DFT results

Cd₂STe in No. 31
functional: DFT (PBEsol)
volume: 29 Å³ per atom

Mo in Im-3m, +3% uniaxial strain along [001], other dimensions held
functional: LAK
density of states within about 0.2 eV of the Fermi level: 0.556 states/eV per atom
mean Fermi velocity: 7.891 10⁵ m/s
Drude plasma energy (mean over directions): 7.753 eV
Drude plasma energy (in the basal plane): 7.774 eV
Drude plasma energy (along c): 7.709 eV
resistivity times mean free path, ρλ (mean over directions): 7.258 10⁻¹⁶ Ω m²
experimental value: Mo (Im-3m): product of resistivity and mean free path = 6.2 10⁻¹⁶ Ω m² (film, 295 K, by Fuchs' model, Fuchs-Sondheimer fit of resistivity against thickness); unstrained Mo (Im-3m): plasma energy = 7.5 eV, plasma energy = 7.2 eV (295 K, Drude fit)

PdNiGe in No. 129
functional: r2SCAN meta-GGA
calculated band gap: 0.0 eV

La₈Se₃O in No. 8
functional: DFT-LDA
remark: doubtful: it includes the strain energy of another functional's geometry
formation energy: -1.3 eV per atom

TiSb₂O₆F₂ in No. 147
functional: SevenNet-l3i5+D3(BJ) (machine-learned potential)
elastic constant C44: 12.35 GPa
Poisson's ratio (Hill average): 0.274

HfSnS₂Te₂ in No. 156, +2% uniaxial strain parallel to [112̄0]
functional: MS-B86bl
calculated band gap: 0.0 eV

HfSe₃ in No. 11, [100]–[010] shear strain: +2.25%
functional: DFT-LDA
remark: doubtful: the gap is so narrow that the bands may be crossed or inverted
calculated smallest direct gap: 0.464 eV

NaAgFeBr₄ in No. 10
functional: HISS
calculated band gap: 4.4 eV

ZrIrSi in No. 62
functional: r2SCAN meta-GGA
formation energy: -1.2 eV per atom

IrCuIn₂ in No. 47
functional: HSE06 hybrid DFT
density of states within about 0.2 eV of the Fermi level: 0.290 states/eV per atom
mean Fermi velocity: 7.693 10⁵ m/s

TaRh2Al in P4/mmm, on the lattice of WRh2Al
functional: r2SCAN+rVV10+SOC
calculated band gap: 0.0 eV

SiC in No. 24, +1% equibiaxial strain in (001), other strain components zero
functional: HSE06 hybrid DFT
calculated smallest direct gap: 0.205 eV
experimental value: unstrained SiC (cubic, F-43m): smallest direct gap = 6.0 eV (300 K)

ScTiSi in No. 129
functional: optB86b-vdW
density of states within about 0.4 eV of the Fermi level: 0.922 states/eV per atom

BeCd₃S₄ in No. 215, +1% equibiaxial strain in (001), other strain components zero
functional: DFT (PBEsol)
remark: without LO-TO splitting
highest zone-center phonon frequency: 457 cm⁻¹

Ca₂HfZrN₄ in No. 10
functional: DFT (PBEsol)
calculated band gap: 0.4 eV

MgRhSi in P-62m
functional: DFT (PBEsol)
density: 5.715 g/cm³
mean distance to the nearest neighbour: 2.504 Å
lattice constant a: 6.270 Å
lattice constant c: 3.976 Å
mean distance from the Si site to its 12 nearest neighbours: 2.760 Å

DyZr₂N₃ in No. 164
functional: PET-OMat-S (machine-learned potential)
bulk modulus: 206 GPa

LaAg₂SnGe in No. 107
functional: AM05
volume: 22 Å³ per atom

Sc₂MoB₆ in No. 191
functional: r2SCAN+rVV10
volume: 9 Å³ per atom

Hf₃Zn₂Ga in No. 123
functional: PET-OMat-S (machine-learned potential)
lowest optical phonon at the zone centre (negative if imaginary): 66.10 cm⁻¹

LiSr₂CuO₄ in No. 123
functional: HSE06 hybrid DFT
volume: 13 Å³ per atom

Sr₂ZnAl₆ in No. 12
functional: HISS
volume: 22 Å³ per atom

NaAlP2Se6 in C2
functional: PET-MAD-S 1.6+D3(BJ) (machine-learned potential)
formation energy: -0.6 eV per atom

LaAgCdSb₂ in No. 156, pressurized to 1 GPa
functional: HSE06 hybrid DFT
calculated smallest direct gap: 1.042 eV

Sn₃Ge₂Si₃ in No. 156
functional: WC
density of states within about 0.2 eV of the Fermi level: 0.171 states/eV per atom

WVGe₂Si₂ in No. 38
functional: DFT (PBEsol)
volume: 14 Å³ per atom

BaN₂ in No. 139
functional: GAM
calculated band gap: 0.0 eV

HfWCu in P4/nmm
functional: r2SCAN meta-GGA
lowest optical phonon at the zone centre (negative if imaginary): 74.77 cm⁻¹

Mo₂W₃N₅ in No. 187
functional: r2SCAN meta-GGA
density: 13.28 g/cm³
mean distance to the nearest neighbour: 2.166 Å
lattice constant a: 2.852 Å
lattice constant c: 14.43 Å
mean distance from the Mo site to its 6 nearest neighbours: 2.237 Å

Al₃Ga in No. 221
functional: SCAN
density of states within about 0.2 eV of the Fermi level: 0.394 states/eV per atom
mean Fermi velocity: 12.61 10⁵ m/s

CdHgSe₂ in No. 122
functional: vdW-DF3-opt2
formation energy: -0.3 eV per atom

ScZrRh₂ in No. 225
functional: MS2
formation energy: -0.9 eV per atom